Calculated properties

crystal & symmetry & system & functional & cell volume per atom [A^3/atom] & measured \\
\hline
α-Sn & Fd-3m & - & DFT (LDA) & 33.9 & volume = 34.19 Å³/atom (diffraction) \\
In8Te3Se3S2 & Pm & -1% biaxial strain in the (001) plane & PBE+D3(BJ) & 30.3 & - \\